Simulation summary

- NiTe [P63/mmc], on the lattice of PdTe: HSE06 net moment 0.88 μB per atom
- wurtzite ZnS, (0001) in-plane biaxial strain of +3%: HSE06 theoretical smallest direct gap 3.324 eV [lab value: unstrained ZnS (2H, P63mc): band gap = 3.91 eV (2 K, gap at Gamma)]
- CdCN2 [R-3m]: HSE06@PBE theoretical band gap 3.54 eV
- ZrTaAl2 [P4/mmm]: r2SCAN density of states within about 0.2 eV of the Fermi level 0.523 states/eV per atom, shear modulus (Hill average) 70.42 GPa, Young's modulus (Hill average) 180.1 GPa, elastic constant C11 258.5 GPa, elastic constant C12 59.10 GPa, elastic constant C13 98.51 GPa
- KYTe2 [R-3m]: LDA volume 33.0 Å³ per atom
- CuAg3I4 [P-43m]: PBEsol volume 31.5 Å³ per atom
- rock salt SrS, (111) in-plane biaxial strain of +1.5%: PET-MAD-S 1.6+D3(BJ) (machine-learned potential) volume 27.7 Å³ per atom [lab value: unstrained SrS (Fm-3m): volume = 27.27 Å³/atom (diffraction)]
- wurtzite GeC, (0001) in-plane biaxial strain of +1%: B3LYP theoretical band gap 3.93 eV
- rock salt CaS [Fm-3m], (001) in-plane biaxial strain of +0.75%: PBE0 theoretical smallest direct gap 5.231 eV [lab value: unstrained CaS (NaCl type, Fm-3m): smallest direct gap = 5.34 eV (single crystal, 2 K, direct gap at X point)]
- PtCu3 [Pm-3m]: r2SCAN volume 12.5 Å³ per atom
- SnSi5 [I-4m2], (001) in-plane biaxial strain of +3%: PBEsol energy relative to the unstrained cell 16.42 meV/atom, mean in-plane stress, positive in tension 3.794 GPa
- NaTl-type LiZn [Fd-3m], +3.6% shear strain between [001] and [110]: PET-MAD-S 1.6 (machine-learned potential) energy relative to the unstrained cell 2.425 meV/atom, shear stress 1.505 GPa